{"compound": "post-perovskite CaPtO3", "method": "r2SCAN", "mean atomic volume [A^3/atom]": 11.4, "experiment": "volume 11.40 Å³/atom (diffraction)"}
{"compound": "YAG (Y3Al5O12)", "space_group": "Ia-3d", "method": "B3LYP", "Debye temperature [K]": 741, "experiment": "Debye temperature 747 K (garnet, from elastic constants)"}
{"compound": "wulfenite (PbMoO4)", "space_group": "I41/a", "method": "r2SCAN", "mean atomic volume [A^3/atom]": 15.0, "experiment": "volume 14.90 Å³/atom (diffraction)"}
{"compound": "wurtzite-derived BeSiN2", "method": "optB86b-vdW", "elastic stiffness coefficient c33 [GPa]": 515, "elastic stiffness coefficient c44 [GPa]": 155, "elastic stiffness coefficient c66 [GPa]": 182}
{"compound": "Sr(N3)2", "space_group": "Fddd", "method": "r2SCAN0", "calculated band-gap energy [eV]": 6.03}
{"compound": "L12 FeNi3", "method": "optB88-vdW", "mean atomic volume [A^3/atom]": 11.1, "experiment": "volume 11.14 Å³/atom (diffraction)"}
{"compound": "TlTaS3", "space_group": "Pnma", "method": "LDA", "heat of formation [eV atom⁻¹]": -0.82}
{"compound": "MnPSe3", "space_group": "R-3", "method": "r2SCAN+D4", "spin contribution to the Mn magnetic moment [Bohr magnetons]": 4.39, "experiment": "ordered moment 3.6 μB (for Mn, 1.5 K, neutron powder diffraction)"}
{"compound": "ScPd", "space_group": "Pm-3m", "method": "PBE", "lattice constant a [Å]": 3.314, "experiment": "a = 3.282 Å (CsCl type)"}
{"compound": "C15 HfZn2", "method": "HSE06, corrected for spin-orbit coupling", "heat of formation [eV atom⁻¹]": -0.23}
{"compound": "Be", "space_group": "P63/mmc", "method": "PET-OMAD, harmonic, on a structure that the potential relaxed and DFT didn't", "remark": "the same as without the splitting, since it has no polar mode", "maximum phonon frequency at Γ with the non-analytical term correction [cm^-1]": 701}
{"compound": "ZrIrSn", "space_group": "P-62c", "method": "BLYP", "heat of formation [eV atom⁻¹]": -0.66}
{"compound": "CdO", "space_group": "Fm-3m", "method": "PBE", "calculated band-gap energy [eV]": 0.00, "experiment": "optical gap 2.5 eV"}
{"compound": "spinel FeCr2S4", "space_group": "Fd-3m", "method": "PBE", "lattice constant a [Å]": 9.897, "experiment": "a = 10 Å (spinel)"}
{"compound": "pyrite FeS2", "space_group": "Pa-3", "method": "revPBE+D3", "elastic stiffness coefficient c33 [GPa]": 454, "elastic stiffness coefficient c44 [GPa]": 125, "elastic stiffness coefficient c66 [GPa]": 125, "experiment": "C44 105.2 GPa (pyrite, single crystal, 298 K)"}
{"compound": "chalcopyrite CuInS2", "method": "PBE0", "remark": "without LO-TO splitting", "top zone-centre optical mode [cm^-1]": 330, "experiment": "highest zone-centre phonon 328 cm⁻¹ (infrared spectroscopy)"}
{"compound": "Ti2CS MAX phase", "method": "PBE0", "Debye temperature [K]": 777, "experiment": "Debye temperature 611 K (211 MAX phase, calorimetric)"}
{"compound": "Cs2CuCl4", "space_group": "Pnma", "method": "r2SCAN", "lattice constant a [Å]": 9.820, "b-axis length [Å]": 7.623, "unit cell dimension c [Å]": 12.352, "experiment": "a = 9.65, b = 7.48, c = 12.26 Å (orthorhombic, single crystal, 0.3 K, Pnma setting, diffraction, on the paper's own axes)"}
{"compound": "B2 YAg", "method": "r2SCAN+D3", "heat of formation [eV atom⁻¹]": -0.32, "experiment": "formation enthalpy -53.6 kJ/mol, or -0.278 eV/atom"}
{"compound": "double perovskite Ba2ZnWO6", "method": "revPBE", "remark": "of the electrons alone, at long wavelengths", "refractive index n": 2.21, "refractive index anisotropy (Δn)": 0.000}
{"compound": "C15 ZrFe2", "method": "r2SCAN+D3", "mean atomic volume [A^3/atom]": 14.7, "experiment": "volume 14.83 Å³/atom (diffraction)"}
{"compound": "LaCoGe3", "space_group": "I4mm", "method": "MS2", "speed of sound for longitudinal waves [km/s]": 5.00, "shear wave velocity [km/s]": 2.86, "Debye temperature [K]": 360}
{"compound": "W5B21", "space_group": "P63/m", "method": "BLYP", "mean atomic volume [A^3/atom]": 8.8}
{"compound": "inverse spinel MgFe2O4", "space_group": "Imma", "method": "PBE", "isotropic modulus of rigidity [GPa]": 70.5, "polycrystalline Young's modulus E [GPa]": 184, "isotropic Poisson's ratio": 0.304, "experiment": "MgFe2O4 (alloy, Fd-3m): shear modulus 80.1 GPa (ultrasonics at 300 MPa)"}
{"compound": "h-YMnO3", "space_group": "P63cm", "method": "RPBE", "spin contribution to the Mn magnetic moment [Bohr magnetons]": 3.11, "experiment": "ordered moment 3.3 μB (hexagonal, for Mn, 10 K, neutron powder diffraction)"}
{"compound": "naquite (FeSi)", "method": "BEEF-vdW", "remark": "without LO-TO splitting", "top zone-centre optical mode [cm^-1]": 466, "experiment": "highest zone-centre phonon 466 cm⁻¹ (cubic, single crystal, 20 K, infrared reflectivity with Kramers-Kronig analysis)"}
{"compound": "WCl4", "space_group": "C2/m", "method": "vdW-DF3-opt2", "lattice constant a [Å]": 11.629, "b-axis length [Å]": 6.438, "unit cell dimension c [Å]": 8.102, "interaxial angle β [degrees]": 131.52, "experiment": "a = 11.782, b = 6.475, c = 8.062 Å (single crystal, single-crystal X-ray diffraction, on the paper's own axes)"}
{"compound": "orthorhombic CaCl2", "space_group": "Pnnm", "method": "vdW-DF-cx", "mean atomic volume [A^3/atom]": 27.4, "experiment": "volume 28.09 Å³/atom (diffraction)"}
{"compound": "Tl2CeP2S7", "space_group": "P21/c", "method": "r2SCAN+D3", "remark": "D3 may have made this false", "mean atomic volume [A^3/atom]": 25.3, "experiment": "volume 25.06 Å³/atom (175 K, diffraction)"}
{"compound": "SrMn2As2", "space_group": "P-3m1", "method": "PBE+D3", "lattice constant a [Å]": 4.151, "unit cell dimension c [Å]": 7.183, "experiment": "a = 4.306, c = 7.315 Å (X-ray diffraction)"}
{"compound": "Nd2Te3", "space_group": "Pnma", "method": "r2SCAN+D4", "mean atomic volume [A^3/atom]": 32.7, "experiment": "volume 31.72 Å³/atom (153 K, diffraction)"}
{"compound": "rutile-type CoF2", "method": "MS2", "mean atomic volume [A^3/atom]": 11.7, "experiment": "volume 11.68 Å³/atom (diffraction)"}